Computed values

Pt2MnSe3 in P-3m1, #164 | LDA | volume 18.5 Å³/atom
copper indium ditelluride in P4/mmm, #123 | LDA | volume 23.6 Å³/atom; vs lab value: CuInTe2 (I-42d): volume 29.33 Å³/atom (diffraction)
ZrMn4P2 in P42/mnm, #136 | GGA-PBE | volume 12.3 Å³/atom
LaY4N5 in R-3m, #166, (0001) in-plane biaxial strain of +2% | PET-MAD-S 1.6 (machine-learned potential) | volume 15.9 Å³/atom
Hf3SnO8 in P-43m, #215 | GGA-PBE | volume 11.2 Å³/atom
PtNiSi in F-43m, #216 | GGA-PBE | volume 14.7 Å³/atom
wurtzite CdSe in P63mc | revPBE | volume 30.8 Å³/atom; vs lab value: volume 28.05 Å³/atom (diffraction)
GeBi3SbTe7 in P3m1, #156 | optB88-vdW | volume 33.8 Å³/atom
Li5CrF8 in R-3m | PBE+U | volume 10.4 Å³/atom
Mo5Ni in P-6m2, #187 | TPSS | volume 15.1 Å³/atom
CrNiAs in P-62m, #189, (0001) in-plane biaxial strain of -3.6% | GGA-PBE | volume 13.0 Å³/atom; vs lab value: unstrained CrNiAs (P-62m): volume 13.09 Å³/atom (diffraction)
InGa2Al2Sb5 in Imm2, at 2 GPa | PBE+D3(BJ) | volume 29.2 Å³/atom